Computed values

rSCAN run on Fe-Co-Ni compound FeCoNi2 (space group R3m), at 6 GPa finished: net magnetization = 1.54 Bohr magnetons per atom
r²SCAN run on Mn-Fe compound MnFe7 (space group P2/m), +3% biaxial strain in the (001) plane finished: net magnetization = 2.74 Bohr magnetons per atom
HSE run on ordered Na0.75Li0.25FeS2 (space group P1) finished: net magnetization = 0.00 Bohr magnetons per atom
rSCAN run on AgCrO2 (silver chromium oxide) (space group P2/m) finished: net magnetization = 0.00 Bohr magnetons per atom
r²SCAN run on Sr2FeO3Cl (space group P4/nmm), spins alternating (100) planes finished: net magnetization = 0.00 Bohr magnetons per atom
GGA-PBEsol run on CrNiSb (chromium nickel antimonide) (space group P-62m), +1% biaxial strain in the (0001) plane, other dimensions held finished: net magnetization = 1.05 Bohr magnetons per atom
GGA-PBE run on MnPd2Ge (manganese palladium germanide) (space group Fm-3m), on the lattice of MnCo2Ge finished: net magnetization = 0.91 Bohr magnetons per atom [experiment: unstrained MnPd2Ge (L21, Fm-3m): saturation moment per atom = 0.8 μB (spontaneous magnetisation at 4.2 or 5 K)]
GGA-PBE run on B2 VRu finished: net magnetization = 0.30 Bohr magnetons per atom
LAK run on ordered Cr2S1.5Se1.5 (space group R3), +1.6% uniaxial strain along [0001], other dimensions held finished: net magnetization = 0.00 Bohr magnetons per atom
PW91 run on Ge2WCrTe6, sheet, +2.4% biaxial strain in its plane finished: net magnetization = 0.25 Bohr magnetons per atom
LDA run on Mn-Ni compound MnNi3 (space group Pm-3m) finished: net magnetization = 1.03 Bohr magnetons per atom [experiment: saturation moment per atom = 1.1 μB (Cu3Au type, 0 K, ordered)]
GGA-PBEsol run on Fe3Au3O8 (iron gold oxide) (space group R32), -2% biaxial strain in the (0001) plane finished: net magnetization = 0.59 Bohr magnetons per atom
GGA-PBE run on fcc Fe (space group Fm-3m) (remark: not the ground state) finished: net magnetization = 1.04 Bohr magnetons per atom [experiment: Fe (fcc, Fm-3m): saturation moment per atom = 2.5 μB (film, metastable fcc, epitaxial, high-spin, lattice constant 3.65 A)]
LDA (VWN) run on antiperovskite Fe3RhN (space group Pm-3m), -0.5% biaxial strain in the (001) plane finished: net magnetization = 1.61 Bohr magnetons per atom [experiment: unstrained Fe3RhN (Pm-3m): net moment = 1.66 μB/atom (from the saturation magnetisation)]
PBE+D3(BJ) run on TiReSe4 (titanium rhenium selenide) (space group P-6m2) finished: net magnetization = 0.09 Bohr magnetons per atom
rev-vdW-DF2 run on WVSe2Te2 (space group P-6m2) finished: net magnetization = 0.15 Bohr magnetons per atom